{"formula": "Ta7Te4Se9", "sg": "P1", "xc": "r²SCAN+rVV10", "bulk modulus [GPa]": 61}
{"formula": "Cs4ZnSe3", "sg": "P21/m, No. 11", "xc": "r2SCAN", "bulk modulus [GPa]": 14}
{"formula": "SrLa7Cr4Ru4O24", "sg": "Pm, No. 6", "xc": "r2SCAN", "bulk modulus [GPa]": 185}
{"formula": "ThHf2N4", "sg": "Pnma, No. 62", "xc": "r²SCAN+rVV10", "bulk modulus [GPa]": 215}
{"formula": "Cs2WO(O2)F4", "sg": "P1, No. 1", "xc": "r²SCAN+rVV10", "bulk modulus [GPa]": 27}
{"formula": "strontium monoxide", "sg": "P63/mmc, No. 194", "xc": "r2SCAN", "bulk modulus [GPa]": 92, "experimental value": "SrO (Fm-3m): bulk modulus 91 GPa (powder, high-pressure X-ray diffraction)"}
{"formula": "DyTm3O6", "sg": "R3, No. 146", "xc": "r2SCAN", "bulk modulus [GPa]": 162}
{"formula": "Pt4Bi3Sb5", "sg": "R3, No. 146", "xc": "PBEsol", "bulk modulus [GPa]": 110}
{"formula": "GdIn31O48", "sg": "P2, No. 3", "xc": "r2SCAN", "bulk modulus [GPa]": 168}
{"formula": "phi-AgIn2", "sg": "I4/mcm", "xc": "r2SCAN", "bulk modulus [GPa]": 61}
{"formula": "VP2O7", "sg": "C2/c", "xc": "r²SCAN+U", "bulk modulus [GPa]": 33}
{"formula": "TaPt3", "sg": "Pmmn, No. 59", "xc": "r2SCAN", "bulk modulus [GPa]": 284}
{"formula": "Cs2TiTeS2", "sg": "Cmcm, No. 63", "xc": "r2SCAN", "bulk modulus [GPa]": 23}
{"formula": "Ta5V16S40", "sg": "Pm, No. 6", "xc": "r2SCAN", "bulk modulus [GPa]": 39}
{"formula": "MnFeB2", "sg": "Pmc21, No. 26", "xc": "r2SCAN", "bulk modulus [GPa]": 192}
{"formula": "HoWO4Br", "sg": "P-1", "xc": "r2SCAN", "bulk modulus [GPa]": 58}
{"formula": "CaYMgNbO6", "sg": "P21", "xc": "r2SCAN", "bulk modulus [GPa]": 159}
{"formula": "Ir3PtSn4", "sg": "P63/mmc, No. 194", "xc": "r2SCAN", "bulk modulus [GPa]": 165}
{"formula": "ScWCN", "sg": "P63mc, No. 186", "xc": "r2SCAN", "bulk modulus [GPa]": 296}
{"formula": "Ca9W2O9", "sg": "I4/mmm, No. 139", "xc": "r2SCAN", "bulk modulus [GPa]": 130}
{"formula": "RuIr3Zn12", "sg": "P-6m2, No. 187", "xc": "r2SCAN", "bulk modulus [GPa]": 159}
{"formula": "TiTc2Si", "sg": "Fm-3m, No. 225", "xc": "r2SCAN", "bulk modulus [GPa]": 245}
{"formula": "Ti6Fe5In2", "sg": "R-3m, No. 166", "xc": "r2SCAN", "bulk modulus [GPa]": 114}
{"formula": "HfZr3SnB2N2", "sg": "P63mc, No. 186", "xc": "PBEsol", "bulk modulus [GPa]": 200}